{"compound": "Pb5CdS6", "space_group": "P-3m1", "system": "Ga_Cd center, 1 in every 4 substituted", "method": "r2SCAN", "lattice constant a [Å]": 4.154, "lattice constant c [Å]": 20.40, "mean distance from the doped site to its 6 nearest neighbours [Å]": 2.769, "change in volume per atom [%]": -0.334}
{"compound": "Nb2VCr", "space_group": "C2", "method": "RPA@r²SCAN", "remark": "doubtful: it includes the strain energy of another functional's geometry", "energy of mixing from V3Cr and Nb3Cr in the Immm structure [meV/atom]": 30.08}
{"compound": "Y4Sn3", "space_group": "I-43d", "system": "neutral V_Y center, 28-atom simulation cell", "method": "PBEsol", "density of states within about 0.4 eV of the Fermi level [states/eV per atom]": 0.595}
{"compound": "Li4OsH6", "space_group": "R-3c", "system": "neutral Os_Li center (6-fold site), 44-atom simulation cell", "method": "r2SCAN", "net spin moment of the cell [μB]": 1, "largest spin moment on one atom [μB]": 0.405}
{"compound": "CaBSi", "space_group": "P-6m2", "system": "C_B center, x_C = 25%", "method": "r2SCAN", "density of states within about 0.4 eV of the Fermi level [states/eV per atom]": 0.312}
{"compound": "CaTi2O4-type MgAl2O4", "system": "Zr_Mg center, 1 in every 6 substituted", "method": "PBEsol", "calculated widest gap near the Fermi level [eV]": 4.887, "calculated gap between filled and empty levels [eV]": 0.000}
{"compound": "MgIn8(001)", "space_group": "I4/mmm", "system": "7.3 Å slab", "method": "HSE06", "remark": "doubtful", "calculated band gap [eV]": 0.4}
{"compound": "LaTiAlGe2(100)", "space_group": "I-4m2", "system": "4.1 Å slab", "method": "HSE06", "remark": "doubtful: this k-mesh is coarse for a metal", "ionization energy [eV]": 4.4}
{"compound": "Ba5Ga", "space_group": "P4/mmm", "system": "La substituting for Ba (site 2 of 3), 1 in 20", "method": "r2SCAN", "density of states within about 0.4 eV of the Fermi level [states/eV per atom]": 1.332}
{"compound": "Y2RuNi3P4", "space_group": "P-4m2", "method": "PBEsol+DMFT", "largest lasting moment of a d shell in the paramagnet [μB]": 0.148, "largest instantaneous moment of a d shell [μB]": 1.468}
{"compound": "Ga2Al3P5(100)", "space_group": "C2", "system": "4.3 Å slab", "method": "HSE06", "mean distance to the nearest neighbour [Å]": 2.263, "distance between the film's outermost nuclei [Å]": 3.528, "shortest distance between two atoms [Å]": 2.205}
{"compound": "Na3NpO4", "space_group": "Fmmm", "method": "PBEsol", "lattice constant a [Å]": 6.607, "lattice constant b [Å]": 9.626, "lattice constant c [Å]": 13.20, "lab value": "a = 6.673, b = 9.629, c = 13.353 Å (298 K, diffraction, on the paper's own axes)"}
{"compound": "Ti3Bi", "space_group": "I4/mcm", "method": "PET-OMAD-S (machine-learned potential)", "elastic constant C44 [GPa]": 30.89, "Poisson's ratio (Hill average)": 0.301, "longitudinal speed of sound in a polycrystal [km/s]": 4.418, "transverse speed of sound in a polycrystal [km/s]": 2.357, "elastic Debye temperature [K]": 296.0}
{"compound": "SrPt2GaGe", "space_group": "P4/nmm", "system": "neutral V_Pt center (4-fold site), 30-atom simulation cell", "method": "r²SCAN+SOC", "density of states within about 0.4 eV of the Fermi level [states/eV per atom]": 0.498}
{"compound": "Ge4C(11-20)", "space_group": "R-3m", "system": "3.7 Å slab", "method": "PET-MAD-S 1.6 (machine-learned potential)", "surface energy [J/m²]": 0.6}
{"compound": "KRhTe2", "space_group": "P-3m1", "system": "Co substituting for Rh, 1 in 9", "method": "r²SCAN+rVV10", "remark": "doubtful: it includes the strain energy of another functional's geometry", "substitution energy [eV]": 1.0}
{"compound": "Ta2SnO6(110)", "space_group": "C2/m", "system": "3.5 Å slab", "method": "HSE06", "remark": "doubtful: the cell's symmetry or starting geometry may have kept it from a lower structure", "electron affinity [eV]": 3.5}
{"compound": "W2B", "space_group": "I4/mcm", "system": "As_W center, 1 in every 16 substituted", "method": "PBEsol", "density of states within about 0.4 eV of the Fermi level [states/eV per atom]": 0.500}
{"compound": "MgZrZn2", "system": "(110) film, t ≈ 9 Å, outermost Mg atoms replaced with Ag", "method": "HSE06", "density of states within about 0.2 eV of the Fermi level [states/eV per atom]": 0.535}
{"compound": "SrSnS2(100)", "space_group": "P2_1/m", "system": "8.4 Å slab", "method": "r2SCAN", "ionization energy [eV]": 4.6}
{"compound": "NbMoSe2Te2", "space_group": "Cm", "method": "r²SCAN+D3(BJ)", "formation energy [eV per atom]": -0.6}
{"compound": "InAl7N8", "space_group": "Cm", "system": "neutral N_i center, 32-atom simulation cell", "method": "r²SCAN+D3(BJ)-ATM", "net spin moment of the cell [μB]": 1, "largest spin moment on one atom [μB]": 0.398}
{"compound": "La2Ag3CuAl4", "space_group": "P-4m2", "method": "HSE12s", "density of states within about 0.4 eV of the Fermi level [states/eV per atom]": 0.540}
{"compound": "Hf4C3", "space_group": "R-3m", "system": "(11-20) surface, 4.9 Å film", "method": "PBEsol", "work function [eV]": 3.5}